{"compound": "rutile tin dioxide", "system": "(110) in-plane biaxial strain of +2.4%", "method": "SevenNet-l3i5 (machine-learned potential)", "lowest optical phonon at the zone centre (negative if imaginary) [cm⁻¹]": 132.1}
{"compound": "PZT 50/50", "space_group": "P4mm", "system": "+1.6% biaxial strain parallel to (001), zero out-of-plane strain", "method": "mBJ", "calculated band gap [eV]": 2.44}
{"compound": "ZnAg", "space_group": "P4/mmm", "system": "initial space group P4/mmm", "method": "PBEsol", "density of states within about 0.2 eV of the Fermi level [states/eV per atom]": 0.243, "mean Fermi velocity [10⁵ m/s]": 14.35, "shear modulus (Hill average) [GPa]": 23.76, "Young's modulus (Hill average) [GPa]": 66.66, "elastic constant C11 [GPa]": 126.1, "elastic constant C12 [GPa]": 106.0}
{"compound": "ordered Ge0.625Si0.375", "space_group": "Cm", "system": "(001) in-plane biaxial strain of +3%", "method": "optB88-vdW", "energy relative to the unstrained cell [meV/atom]": 17.41, "mean in-plane stress, positive in tension [GPa]": 3.880}
{"compound": "YIn4N5", "space_group": "I4/mmm", "method": "HSE06", "calculated smallest direct gap [eV]": 1.165}
{"compound": "NiWO4", "space_group": "P2/c", "system": "+3% uniaxial strain along [100], other dimensions held", "method": "LDA+U", "remark": "not the ground state", "magnetic moment [μB per atom]": 0.33}
{"compound": "ordered GeS0.5Se0.5", "system": "free-standing 2D crystal, biaxially strained in plane by +1%", "method": "HSE06", "ionization energy [eV]": 4.71}
{"compound": "SbNb2AsO10", "space_group": "Pm", "system": "(001) in-plane biaxial strain of +2.4%", "method": "PBE", "volume [Å³ per atom]": 14.0}
{"compound": "CdMg2Se2S", "space_group": "Cmc2_1", "method": "PBEsol", "calculated band gap [eV]": 2.05}
{"compound": "ordered WS1.5Se0.5", "space_group": "P-3m1", "method": "MACE-MPA-0 (machine-learned potential)", "remark": "doubtful: it includes the strain energy of another functional's geometry", "formation energy [eV per atom]": -0.74}
{"compound": "Mg2ZrSnO6", "space_group": "Fm-3m", "method": "PBEsol", "calculated smallest direct gap [eV]": 0.905}
{"compound": "ordered Sn0.25Si0.75C", "space_group": "Cm", "method": "r2SCAN", "calculated smallest direct gap [eV]": 2.686}
{"compound": "cubic potassium tantalate", "system": "(001) in-plane biaxial strain of -0.8%", "method": "PBE", "volume [Å³ per atom]": 12.7, "experimental value": "unstrained KTaO3 (Pm-3m): volume 12.69 Å³/atom (298 K, diffraction)"}
{"compound": "lithium nitride hydride", "space_group": "I4_1/a", "method": "PBE+D3(BJ)", "calculated band gap [eV]": 1.88}
{"compound": "ordered Hf0.5Zr0.5O2", "space_group": "I-4m2", "method": "PBEsol", "lowest optical phonon at the zone centre (negative if imaginary) [cm⁻¹]": 127.2, "mean electronic relative permittivity": 4.308, "long-wavelength refractive index (mean over directions)": 2.076, "birefringence (extraordinary less ordinary index)": -0.036}
{"compound": "PdNa2C2", "space_group": "P-3m1", "method": "WC", "volume [Å³ per atom]": 18.1}
{"compound": "VMnPAs", "space_group": "P3m1", "method": "MACE-MPA-0 (machine-learned potential)", "bulk modulus [GPa]": 123}
{"compound": "monoclinic lithium zirconate", "system": "(001) in-plane biaxial strain of -1%", "method": "RPBE", "electron effective mass [electron masses]": 0.76}
{"compound": "calcite (calcium carbonate)", "system": "(0001) in-plane biaxial strain of -0.8%", "method": "PBEsol", "calculated smallest direct gap [eV]": 5.075}
{"compound": "PbEuS2", "space_group": "R-3m", "system": "(0001) in-plane biaxial strain of -1.5%", "method": "PBE", "lattice constant a [Å]": 4.150, "lattice constant c [Å]": 20.96, "density [g/cm³]": 6.744, "mean distance to the nearest neighbour [Å]": 2.941, "shortest distance from Eu to its first shell of neighbours [Å]": 2.916, "longest distance from Eu to its first shell of neighbours [Å]": 2.916}
{"compound": "PdPt3Fe12", "space_group": "I4/mmm", "system": "uniaxial strain ∥ [001]: -1%", "method": "PBEsol", "volume [Å³ per atom]": 12.3}
{"compound": "AuHO2", "system": "free-standing 2D crystal, uniaxial ε = +0.75% along the shortest lattice translation", "method": "PBE", "remark": "doubtful", "ionization energy [eV]": 6.36}
{"compound": "CuAgMg", "space_group": "Imma", "method": "PET-OMAD-S (machine-learned potential)", "volume [Å³ per atom]": 16.3}
{"compound": "In2Al2As3Bi", "space_group": "Pm", "method": "PET-MAD-S 1.6 (machine-learned potential)", "lowest optical phonon at the zone centre (negative if imaginary) [cm⁻¹]": 44.82}